Computed values

Within DFT-LDA, Pb3Y5 (space group P63/mcm) is found to have a density of states within about 0.4 eV of the Fermi level of 0.689 states/eV per atom. An ultrathin sheet of ReMoS4 (-1.6% biaxial strain in its plane) was studied in GGA-PBEsol, where its work function equals 4.37 eV. TiZrSnBaO6 (space group F-43m) was studied in GGA-PBEsol, where its hole mass (harmonic mean over directions) equals 0.813 m_e. rutile MnF2 was studied in GGA-PBEsol, where its transverse speed of sound in a polycrystal equals 2.616 km/s and its elastic Debye temperature equals 374.7 K. In experiments on it, the transverse speed of sound is 2.804 km/s (rutile, 298 K, isotropic Hill average from single-crystal elastic constants, resonance) and the Debye temperature is 397.6 K (rutile, 298 K, from elastic constants, from Hill average sound velocities at room temperature, resonance). Within r²SCAN, a sheet of In6SSe2Te6 (remark: doubtful) is found to have a work function of 5.46 eV. Zn2PI (space group P3m1) was studied in DFT-LDA, where its mean electron mass equals 0.18 electron masses. Within vdW-DF2, Se (space group Pmma) (+1.2% biaxial strain in the (100) plane) (remark: doubtful) is found to have a mean Fermi velocity of 8.733 10⁵ m/s. Within DFT-LDA, ReMoW2Te8 (space group Pm) (at 2 GPa) is found to have a density of states within about 0.4 eV of the Fermi level of 0.411 states/eV per atom. Within rev-vdW-DF2, HfCaAs2 (space group R-3m) is found to have a volume of 22.8 Å³ per atom. Within r2SCAN+rVV10, Ni (space group Fm-3m) is found to have a net moment of 0.72 μB per atom. Experimentally, it has a saturation moment per atom of 0.61 μB (fcc). Within GGA-PBEsol, VNb3B4 (space group Pm) (remark: doubtful: it includes the strain energy of another functional's geometry) is found to have an energy of formation of -0.82 eV per atom. Within GGA-PBE, Cr4Na4PAs3 (space group Pmm2) (+0.8% uniaxial strain along [001]) is found to have a net moment of 0.75 μB per atom. Within DFT-LDA, Ge (space group P43212) is found to have a bulk modulus of 65 GPa. In experiments on it, the bulk modulus is 76 GPa (Ge-III, st12, pressure derivative fixed at 5, compression). NbBiO4 (space group P-4m2) was studied in GGA-PBE, where its volume equals 12.9 Å³ per atom. As measured, NbBiO4 (P-1) has a volume of 13.55 Å³/atom (diffraction). akimotoite (MgSiO3) (space group R-3) (+1% uniaxial strain along [0001]) was studied in rigid-ion Morse (force field), where its energy relative to the unstrained cell equals 0.938 meV/atom and its uniaxial stress, positive in tension equals 3.239 GPa. NbSrAsS6 (space group P312) was studied in SevenNet-0 (machine-learned potential) (remark: without LO-TO splitting), where its top optical phonon equals 340 cm⁻¹.